Computed values

AgBiI4 in Imma, +3% shear strain between [100] and [001] by DFT-PBE (remark: doubtful) -> direction-averaged hole mass m_h (harmonic mean) 1.285 m₀
ordered Mg0.5Zn0.5O in Cm by DFT-PBEsol -> modulus of rigidity (Hill average) 42.77 GPa, isotropic Young's modulus in the Voigt–Reuss–Hill (VRH) scheme 115.8 GPa
WMoS4 in R3m, -1.5% uniaxial strain along [1-100] by MACE-MPA-0+D3(BJ) (machine-learned potential) -> atomic volume 17.4 Å3/atom
PbSi3Sn6 in Cm by DFT-r2SCAN -> average distance from the Pb site to its 4 nearest neighbors 2.800 Å
KLiTa2O6 in Cmmm by DFT-PBE -> calculated E_g^dir 2.175 eV
Be2Cd2SeTe3 in C2 by DFT-r2SCAN -> calculated E_g^dir 2.016 eV
SbPbS2 in P63/mmc by RPBE -> density of states N(E) averaged over approximately E_F ± 0.2 eV 0.313 states/eV per atom
GaB2N2P in P3m1, at 15 GPa by TASK -> effective mass of electrons 0.38 m₀
AsTe in P63/mmc, started as NiAs type by r²SCAN+D3(BJ) -> E_f 0.24 eV atom⁻¹
GaLu3O6 in R3 by HSE06@PBE -> calculated band-gap energy 5.54 eV
As2CdPb in P-4m2, at 2 GPa by DFT-PBEsol -> atomic volume 28.3 Å3/atom
TaC (tantalum(IV) carbide) in P3m1 by DFT-r2SCAN -> atomic volume 13.9 Å3/atom; vs experiment: TaC (Fm-3m): volume 11.04 Å³/atom (diffraction)
LiBiHf2O6 in Fm-3m by DFT (LDA) -> atomic volume 13.1 Å3/atom
SnSi3O8 in C2/m, +1% biaxial strain in the (010) plane by HSE06@PBE -> calculated E_g^dir 5.248 eV
Ag3NbS4 in P-43m by DFT-PBE -> E_f -0.56 eV atom⁻¹
K2AgF4 in I4/mmm, +1.5% biaxial strain in the (110) plane by DFT-r2SCAN -> out-of-plane strain ε_⊥ for the (110) orientation -1.971 %